First-principles data

| Crystal | Space group | Case | Theory | Remark | Result | experiment |
|---|---|---|---|---|---|---|
| Au2Cs3Br | #71 | at 1 GPa | r2SCANh | - | calculated minimum direct band gap 3.372 eV | - |
| BaRu2SiP | I4mm | - | PBEsol | - | E_f -0.81 eV/atom | - |
| Ni2Fe3MnGe2 | #69 | - | PBEsol | - | E_f -0.19 eV/atom | - |
| ZrVB4 | Immm | on the lattice of TaVB4 | PBEsol | - | density of electronic states g(E) within roughly 0.2 eV on either side of the Fermi level 0.304 states/eV per atom; polarization-averaged intraband plasma energy 5.517 eV; direction-averaged ρλ 9.916 10⁻¹⁶ Ω m² | - |
| TbSF | #129 | - | SevenNet-0 (machine-learned potential) | - | average volume per atom 16.6 Å³ per atom | volume 16.55 Å³/atom (diffraction) |
| Sc4As3S | #65 | - | PET-MAD-S 1.6 (machine-learned potential) | without LO-TO splitting | maximum zone-center phonon frequency (no LO-TO splitting) 260 1/cm | - |
| InAgTiMg | #99 | - | AM05 | - | average volume per atom 18.6 Å³ per atom | - |
| InGaAlAs3 | C2221 | - | r2SCAN | - | E_f -0.48 eV/atom | - |
| BeOsPb | I4mm | - | PET-OMat-S (machine-learned potential) | - | elastic stiffness coefficient c44 58.88 GPa; Voigt-Reuss-Hill Poisson ratio ν_VRH 0.234; longitudinal sound velocity v_l (polycrystalline) 3.766 km s⁻¹; polycrystalline shear wave velocity 2.220 km s⁻¹; Debye characteristic temperature from elastic data 289.1 K | - |
| Ga2InZn3Pd3Rh3 | #35 | at 2 GPa | MACE-MPA-0 (machine-learned potential) | without LO-TO splitting | maximum zone-center phonon frequency (no LO-TO splitting) 221 1/cm | - |
| BaCa2PBi | #99 | - | DD-r2SCANH | - | calculated minimum direct band gap 2.185 eV | - |
| WTa3N4 | #187 | - | r2SCAN | - | density ρ 15.32 g/cm^3; average nearest-neighbor distance 2.211 angstrom; unit-cell parameter a 5.841 angstrom; lattice parameter c 2.872 angstrom; average distance d_avg from Ta to the 6 nearest atoms 2.217 angstrom | - |